Computed values

Ga12AuPtSr2 (space group I4/mmm), biaxially strained by +2% in the (100) plane by r2SCAN meta-GGA -> volume per atom 20.2 A^3/atom
MoV4Ti (space group Cmmm) by r2SCAN+rVV10 -> volume per atom 14.1 A^3/atom
Al7Pd2Y3 (space group R-3m) by DFT (PBEsol) -> volume per atom 18.5 A^3/atom
Cu2ZnSiTe3S (space group Pc) by MACE-MPA-0 (machine-learned potential) -> volume per atom 25.2 A^3/atom
Zr8Co3Cu (space group C222), -1% biaxial strain in the (010) plane by r2SCAN meta-GGA -> volume per atom 18.3 A^3/atom
In2Ge2S7 (space group Fd-3m) by DFT (PBEsol) -> volume per atom 20.2 A^3/atom
AlMoNb2 (space group Fm-3m) by DFT (PBEsol) -> volume per atom 16.4 A^3/atom
Cu2Al3 (space group I4/mmm) by rev-vdW-DF2 -> volume per atom 14.1 A^3/atom
PdTe2 (palladium ditelluride) (space group Pa-3), under an applied pressure of 4 GPa by r2SCAN meta-GGA -> volume per atom 23.6 A^3/atom [experiment: PdTe2 (P-3m1) at ambient pressure: volume 23.90 Å³/atom (113 K, diffraction)]
CdAg7 (space group Fm-3m) by SCAN+rVV10 -> volume per atom 17.1 A^3/atom
CuAuK2Se2 (space group C2/m), biaxially strained by -1.5% in the (010) plane by MACE-MPA-0 (machine-learned potential) -> volume per atom 31.9 A^3/atom
L12 Pt3Ag (space group Pm-3m), +0.5% uniaxial strain along [110] by r2SCAN meta-GGA -> volume per atom 15.7 A^3/atom [experiment: unstrained Pt3Ag (Pm-3m): volume 14.83 Å³/atom (diffraction)]
tau-MnAl (space group P4/mmm) by TPSS -> volume per atom 13.0 A^3/atom
AlLaB2O6 (space group R-3) by r2SCAN meta-GGA -> volume per atom 10.5 A^3/atom
Ta5Mn2 (space group I4/mmm) by DFT (PBEsol) -> volume per atom 15.6 A^3/atom
CoCu7 (space group P2/m) by PET-OMat-S (machine-learned potential) -> volume per atom 11.7 A^3/atom
Ag3Co5 (space group P3m1), ferromagnetic configuration by r2SCAN meta-GGA -> volume per atom 13.4 A^3/atom
Ni3Au6Sn2Bi (space group P3m1) by HSE03 -> volume per atom 18.4 A^3/atom
TaW2Cu (space group Fm-3m) by WC -> volume per atom 15.3 A^3/atom
beta′-ZnCu, biaxially strained by +1.5% in the (111) plane by DFT (PBEsol) -> volume per atom 12.6 A^3/atom [experiment: unstrained ZnCu (Pm-3m): volume 12.77 Å³/atom (diffraction)]
Pb4CdSSe4 (space group I4/m) by DFT (PBEsol) -> volume per atom 26.7 A^3/atom
MgPb3O (space group Pm-3m) by DFT (PBEsol) -> volume per atom 24.5 A^3/atom
Rb4TeSSe4 (space group Cm), +0.8% biaxial strain in the (100) plane by MACE-MPA-0 (machine-learned potential) -> volume per atom 37.4 A^3/atom
IrFe3 (space group Immm) by MACE-MPA-0 (machine-learned potential) -> volume per atom 12.8 A^3/atom
Pb4Mg3S7 (space group R-3m) by DFT (PBEsol) -> volume per atom 22.1 A^3/atom
C22H8NiO6S12 (space group P21/c) by DFT-LDA -> volume per atom 12.9 A^3/atom [experiment: volume 14.38 Å³/atom (290 K, diffraction)]
Ga4AgPd3Ca2 (space group P-4m2), biaxially strained by -0.5% in the (001) plane by DFT (PBEsol) -> volume per atom 18.6 A^3/atom
HgMgRb2F6 (space group Fm-3m) by r2SCAN meta-GGA -> volume per atom 15.7 A^3/atom
Au4In3Sn3Sb2 (space group R3m), +1% biaxial strain in the (0001) plane by DFT (PBEsol) -> volume per atom 24.6 A^3/atom
Al2Sc6O (space group Fm-3m) by vdW-DF2 -> volume per atom 19.8 A^3/atom
ordered GaTe0.25Se0.75 (space group Cm), under uniaxial strain of +2.4% in the [010] direction by PET-OMat-S+D3(BJ) (machine-learned potential) -> volume per atom 26.3 A^3/atom
Ag2SiSeTe2 (space group Cmc21), biaxially strained by -1.6% in the (100) plane by DFT (PBEsol) -> volume per atom 27.1 A^3/atom